DFT results

Sr5Se4Te in Immm, No. 71, +3.6% uniaxial deformation along [001], cell otherwise fixed by BEEF-vdW => calculated smallest direct gap 2.300 eV
Ga4CO4 in I-4, No. 82 by DFT-HSE06 => calculated smallest direct gap 3.533 eV
tetragonal GeO2, biaxially strained by -1.5% in the (110) plane by DFT-HSE06 => calculated smallest direct gap 4.155 eV; vs experimental value: unstrained GeO2 (rutile, P42/mnm): band gap = 4.68 eV
Au2BrI in P-42_1m, No. 113, -1% uniaxial deformation along [110] by r²SCAN+D3(BJ) => calculated smallest direct gap 1.852 eV
In3Ga4P4As3 in R3m, on the lattice of In3Al4P4As3 by DFT-HSE06 => calculated smallest direct gap 0.782 eV
SiO2 in C2, No. 5, +0.75% uniaxial deformation along [100] by DFT-HSE06 => calculated smallest direct gap 7.517 eV; vs experimental value: unstrained SiO2 (P42/mnm): optical gap = 8.75 eV (single crystal, 290 K, optical absorption threshold)
SrClI in Pnma by SCAN0 => calculated smallest direct gap 5.803 eV
ZnMg2P2 in P3m1, No. 156 by TASK => calculated smallest direct gap 2.663 eV